crystal  case  measured  theory  ionization potential [eV]
α-tin selenide  nanosheet, number of layers: 2  SnSe (orthorhombic (GeS-type, Pnma)): ionisation energy = 4.92 eV ((100) face, XPS secondary cut-off)  HSE06@PBE  4.64